{"compound": "PtSnS2Se2", "space_group": "C2/m, monoclinic", "system": "2D sheet, 1 layer", "method": "PBE+D3(BJ)", "conduction band minimum below the vacuum level [eV]": 4.71}
{"compound": "(100)-oriented AlFeMo surface", "space_group": "I4mm, tetragonal", "system": "4.2 Å film", "method": "DFT-PBEsol", "remark": "doubtful", "γ_surf [J/m^2]": 3.03}
{"compound": "MoTiTe4", "space_group": "P-6m2, hexagonal", "system": "Bi dopant on a Te site (next to 3 Ti), 1 in 16", "method": "rev-vdW-DF2", "cell parameter a [Å]": 3.576, "c-axis lattice parameter [Å]": 14.14, "⟨d⟩ from the doped site to its 3 NNs [Å]": 3.026, "per-atom volume change ΔV/V_0 [%]": 0.174}
{"compound": "(110)-oriented B2 cesium chloride surface", "system": "23.0 Å film", "method": "DFT-PBE", "γ_surf [J/m^2]": 0.18}
{"compound": "InBr (indium(I) bromide)", "space_group": "Cmcm, orthorhombic", "lab value": "volume 32.67 Å³/atom (diffraction)", "method": "vdW-DF2", "volume per atom [Å³/atom]": 39.6}
{"compound": "Hf3Ge3N4O6", "space_group": "Amm2, orthorhombic", "method": "MACE-MPA-0+D3(BJ) (machine-learned potential)", "θ_D from elastic constants [K]": 423.7}
{"compound": "VMoO5", "space_group": "P4/n", "system": "N substituting for O (1-fold site), 10% N", "method": "SCAN", "density of states within about 0.4 eV of the Fermi energy [states/eV per atom]": 0.037, "spin polarization near E_F [%]": 49.95, "net spin magnetic moment per cell [μ_B]": 1, "largest local magnetic moment (spin contribution) [μ_B]": 0.889}
{"compound": "AgCd2AlTe4", "space_group": "Pmm2", "method": "DFT-PBE", "remark": "doubtful: the average over energy may be far from the value at the Fermi level itself, and can even change the other way", "density of states within about 0.4 eV of the Fermi energy [states/eV per atom]": 0.049}
{"compound": "(100)-oriented tetragonal zirconia surface", "system": "5.4 Å film", "lab value": "ZrO2 (phase not stated): electron affinity 2.5 eV", "method": "r²SCAN+rVV10", "conduction band minimum below the vacuum level [eV]": 2.09}
{"compound": "NaCl-type cesium hydride", "lab value": "band gap 4.4 eV (at zero pressure)", "method": "PBE0", "theoretical electronic band gap [eV]": 3.30}
{"compound": "B2CTe", "space_group": "R3m", "system": "sheet, 4 layers", "method": "r²SCAN+rVV10+SOC", "remark": "doubtful", "WF [eV]": 4.16}
{"compound": "(001)-oriented Al2Co surface", "space_group": "I4/mmm, tetragonal", "system": "4.1 Å film", "method": "DFT (r2SCAN)", "theoretical electronic band gap [eV]": 0.00}